First-principles data

compound & symmetry & system & theory & remark & result & experimental value \\
\hline
Ge1 Zr3 & Cmcm, No. 63 & - & DFT-r2SCAN & the magnetic order is undecided & largest site-resolved magnetic moment 0.05 Bohr magnetons; J$_s$ 0.03 T; spin polarization ratio at the Fermi energy (absolute value) 2 %; ferromagnetic stabilization energy relative to the lowest competing magnetic order 0.0 meV per magnetic atom & - \\
α-strontium & - & no spin & DFT-HSE06 & - & volume per atom 57.3 Å3/atom & Sr (Fm-3m): volume 56.32 Å³/atom (diffraction) \\
B4 Sn1 Ti3 & R$\bar{3}$m, No. 166 & - & DFT-r2SCAN & - & net magnetization 0.00 μ_B/atom & - \\
Mn6Au2Sn & Cmcm & - & DFT-r2SCAN & - & ρ$_{calc}$ 9.60 g cm⁻³; E$_{hull}$ (compound itself excluded from the hull) 59 meV atom⁻¹; cohesive energy E$_c$ 3.47 eV atom⁻¹; density of states at the Fermi level 0.41 per eV per atom & - \\
Ho1 In1 Ni1 & P$\bar{6}$2m, No. 189 & - & DFT-r2SCAN & - & ΔE$_f$ -0.57 eV atom⁻¹ & - \\
BaCo3O4 & P2/m & - & r2SCAN+U & - & largest site-resolved magnetic moment 2.59 Bohr magnetons; J$_s$ 0.00 T; ferromagnetic stabilization energy relative to the lowest competing magnetic order -24 meV per magnetic atom & - \\
K2 Pb8 Rb5 & R$\bar{3}$m, No. 166 & - & DFT-r2SCAN & - & ΔE$_f$ -0.31 eV atom⁻¹ & - \\
O4 Re1 Ru1 & C2/m, No. 12 & - & DFT-r2SCAN & - & ρ$_{calc}$ 9.14 g cm⁻³; E$_{hull}$ (compound itself excluded from the hull) 31 meV atom⁻¹; cohesive energy E$_c$ 5.64 eV atom⁻¹; density of states at the Fermi level 0.31 per eV per atom & - \\
AgBiF7 & Imma & - & r2SCAN+rVV10 & - & ρ$_{calc}$ 4.88 g cm⁻³; E$_{hull}$ (compound itself excluded from the hull) 17 meV atom⁻¹; cohesive energy E$_c$ 3.10 eV atom⁻¹ & - \\
CaFe11O16 & P1 & - & r2SCAN+U & - & volume per atom 11.1 Å3/atom & - \\
Lu7 N10 U2 & R$\bar{3}$m, No. 166 & - & DFT-r2SCAN & - & volume per atom 13.6 Å3/atom & - \\
delafossite CuNbN$_2$ & - & - & DFT-HSE06 & - & net magnetization 0.00 μ_B/atom & - \\